Computed values

GFN1-xTB (tight binding) run on AsGa₃P₂ in I4̄m2, -3% biaxial strain in the (001) plane finished: volume = 22.2 Å^3/atom
GGA-PBEsol run on Zn6SeTe5 in R3 finished: CBM effective mass = 0.10 m_e
SG4 run on CuInZn in F4̄3m, on the lattice of PtZnIn (remark: without LO-TO splitting) finished: top zone-centre optical mode = 155 1/cm
r2SCAN+D3(BJ)-ATM run on Sr5MgO6 in C2/m, +1% biaxial strain in the (100) plane (remark: without LO-TO splitting) finished: top zone-centre optical mode = 463 1/cm
PET-OMat-S (machine-learned potential) run on ordered Ta₀.₇₅Nb₀.₂₅W₀.₅Mo₀.₅ in Pmm2 finished: bulk modulus B_0 = 227 GPa
LDA run on Si₂Zr in I4/mmm (remark: doubtful: it includes the strain energy of another functional's geometry) finished: energy difference ΔE with respect to the Cmcm phase = 281.7 meV per atom
MACE-MPA-0 (machine-learned potential) run on AgCsO₃Sn₂ in C2 finished: arithmetic mean of the Voigt and Reuss shear moduli = 7.77 GPa, E_VRH = 19.85 GPa, Poisson's ratio (Voigt–Reuss–Hill average) = 0.278, polycrystalline longitudinal sound velocity = 2.266 km s⁻¹, aggregate shear-wave velocity V_S = 1.256 km s⁻¹, Debye temperature from elastic constants = 141.8 K
HSE run on NW in Cm finished: calculated bandgap energy = 0.00 eV
r²SCAN run on CoPt2Ni in P4/mmm (remark: without LO-TO splitting) finished: top zone-centre optical mode = 238 1/cm
vdW-DF-cx run on NbPtSe₄ in P2/m finished: volume = 21.9 Å^3/atom
r²SCAN run on W2B3 in Imm2 finished: intrinsic resistivity at 300 K = 13.7 uOhm cm
r2SCANh run on ordered NaInS₁.₅Se₀.₅ in C2, on the lattice of Ag2In2S3Se finished: calculated minimum vertical band gap = 3.226 eV; vs experimental value: unstrained NaInS1.5Se0.5 (alloy, R-3m): band gap 2.89 eV (optical reflectance)